Computed values

## Cs2Ni3Sn5 [R-3m, No. 166]
DFT-PBE results
cell volume per atom: 36 Å³/atom

## Bi4Cl7O4Tl [C2221, No. 20]
HSE06+D3 results
cell volume per atom: 20 Å³/atom

## CuLi [Pm-3m, No. 221]
r2SCAN+rVV10 results
cell volume per atom: 12 Å³/atom

## NiPtSi [Pnma, No. 62]
DFT (r2SCAN) results
cell volume per atom: 13 Å³/atom

## Na2MoO4 [C2/m]
DFT-PBEsol results
cell volume per atom: 14 Å³/atom
measured: Na2MoO4 (Fd-3m): volume = 13.50 Å³/atom (298 K, diffraction)

## Bi2Cl5O2Y [Cmcm, No. 63]
HSE06+D3 results
cell volume per atom: 22 Å³/atom

## BaMg2I6 [P-31m]
r2SCAN+rVV10 results
cell volume per atom: 41 Å³/atom

## As2CuTh [P4/nmm, No. 129]
DFT (r2SCAN) results
cell volume per atom: 20 Å³/atom